DFT results

hexagonal titanium manganese gallium carbide (TiMnGaC) (space group No. 187); GGA-PBEsol; magnetic moment: 0.23 μB per atom
Sc3GaO (space group Pmmm); HISS; electronic DOS in a window of about ±0.2 eV centered on the Fermi energy: 0.372 states/eV per atom; ΔE relative to Pm-3m: 52.08 meV atom⁻¹
monoclinic barium calcium rhodium oxide (BaCaRh2O8) (space group No. 5); PBEsol+DMFT; max. long-lived d moment (PM state): 0.688 μB; largest equal-time local magnetic moment of any d shell: 1.567 μB
RuPt6Ag3 (space group P3m1); GGA-PBEsol; atomic volume: 15.3 A^3/atom
R-niobium(V) oxide; MACE-MPA-0+D3(BJ) (machine-learned potential); atomic volume: 14.5 A^3/atom; vs observed: volume 14.64 Å³/atom (diffraction)
monoclinic indium aluminum nitride (In7AlN8) (space group No. 8), under 8 GPa; r²SCAN; m_e*: 0.07 m₀
rhombohedral potassium erbium oxide (KErO2) (space group No. 166), uniaxial strain ε = -0.8% along [0001]; GGA-PBEsol (remark: doubtful: the cells may be in different spin or electronic states, so their differences needn't come from the stated change); highest spin moment of any atom: 2.811 μB; energy relative to the unstrained structure: 13.50 meV atom⁻¹; uniaxial stress (+ tensile, − compressive): -0.888 GPa
trigonal Ti2SiMoC4 (space group No. 156); MACE-MPA-0 (machine-learned potential); atomic volume: 12.4 A^3/atom
monoclinic C5H11NO5 (space group No. 9); HSE06+D3; lattice parameter a: 9.216 angstrom; unit-cell edge length c: 7.810 angstrom; ρ_calc: 1.546 g/cm³; avg. NN distance r_NN: 1.096 angstrom; conventional unit-cell parameter β: 111.8 deg; shortest center-to-vertex distance in the H coordination polyhedron: 0.981 angstrom
marcasite FeS2 (space group Pnnm), +2.4% uniaxial strain along [010], other dimensions held; PET-OMAD-S+D3(BJ) (machine-learned potential); energy relative to the unstrained structure: 9.332 meV atom⁻¹; uniaxial stress (+ tensile, − compressive): 9.703 GPa
tetragonal AlIn3As2Sb2 (space group No. 115), uniaxial strain ε = +3.6% along [100]; BEEF-vdW; energy relative to the unstrained structure: 7.107 meV atom⁻¹; uniaxial stress (+ tensile, − compressive): 2.016 GPa
monoclinic SiH2Br2 (space group No. 15); SevenNet-0+D3(BJ) (machine-learned potential); atomic volume: 22.4 A^3/atom
trigonal manganese nickel oxide (Mn2NiO8) (space group No. 147), 120° spiral magnetic order; HSE; theoretical band-gap energy: 2.03 eV
rhombohedral COSe (space group No. 160), +3% equibiaxial strain in (10-10); HSE06+D3 (remark: doubtful); directionally averaged hole effective mass (harmonic mean): 2.781 m₀
CrZr2NbN4 (space group I-4m2), spins alternating (001) planes; HSE; highest spin moment of any atom: 3.132 μB
Heusler Co2MnGe, +1.5% equibiaxial strain in (001); PBEsol+SOC; theoretical band-gap energy: 0.00 eV; vs observed: unstrained Co2MnGe (L21 Heusler, Fm-3m): band gap 0 eV (metallic, no gap)
rhombohedral yttrium niobium sulfide (Y6NbS12) (space group No. 148); MACE-MPA-0 (machine-learned potential) (remark: without LO-TO splitting); top zone-centre optical mode: 338 1/cm
BaNiO3-type barium titanium selenide, uniaxial strain ε = +1% along [0001]; rMS-RPBEl; energy relative to the unstrained structure: 0.486 meV atom⁻¹; uniaxial stress (+ tensile, − compressive): 0.766 GPa
pyrochlore indium disilicate, sheared by +3.6% between the [001] and [110] axes; HSE; avg. NN distance r_NN: 1.850 angstrom; shortest center-to-vertex distance in the In coordination polyhedron: 2.029 angstrom; distance from indium to the furthest atom in its first coordination sphere: 2.048 angstrom
BiHBrI (space group P3m1); SevenNet-0+D3(BJ) (machine-learned potential) (remark: without LO-TO splitting); top zone-centre optical mode: 740 1/cm
Sr2Zn3Al5 (space group P-4m2), +3% biaxial strain in the (110) plane, other dimensions held; PBEsol+D3(BJ) (remark: doubtful); electronic DOS in a window of about ±0.2 eV centered on the Fermi energy: 0.378 states/eV per atom
rhombohedral NbSiC2 (space group No. 160); SCAN; electronic DOS in a window of about ±0.2 eV centered on the Fermi energy: 0.485 states/eV per atom; average electron speed at the Fermi level: 3.269 10⁵ m/s
orthorhombic Ni3Pd2GeSi3 (space group No. 38); PET-OMat-S (machine-learned potential); atomic volume: 13.2 A^3/atom
monoclinic C14H10Br2 (space group No. 14), under 0.5 GPa; rVV10; directionally averaged hole effective mass (harmonic mean): 4.338 m₀
orthorhombic barium lanthanum oxide (BaLa2O4) (space group No. 63); r²SCAN; m_e*: 0.74 m₀
GaB3N2P2, two-dimensional structure; N12-SX; theoretical band-gap energy: 2.61 eV
HfTiPtS6 (space group Cm); HSE; theoretical direct gap E_g,dir: 1.525 eV
CSi5 (space group R32), +1% biaxial strain in the (0001) plane; DFT-LDA (remark: doubtful: the gap is so narrow that the bands may be crossed or inverted); theoretical band-gap energy: 0.12 eV
cubic neptunium monosulfide (space group No. 225), +0.8% equibiaxial strain in (001); HSE12s (remark: doubtful: the cells may be in different spin or electronic states, so their differences needn't come from the stated change); atomic volume: 21.8 A^3/atom
tetragonal CuAuPb2S2F2 (space group No. 115); HSE; theoretical band-gap energy: 1.80 eV
hexagonal CuCNO (space group No. 186); r²SCAN; ρ_calc: 3.605 g/cm³; avg. NN distance r_NN: 1.350 angstrom; lattice parameter a: 3.200 angstrom; unit-cell edge length c: 10.96 angstrom; average O-site bond length (first coordination sphere): 1.254 angstrom
K2NiH4 (space group I4/mmm); RPA@r²SCAN; formation enthalpy: -0.10 eV atom⁻¹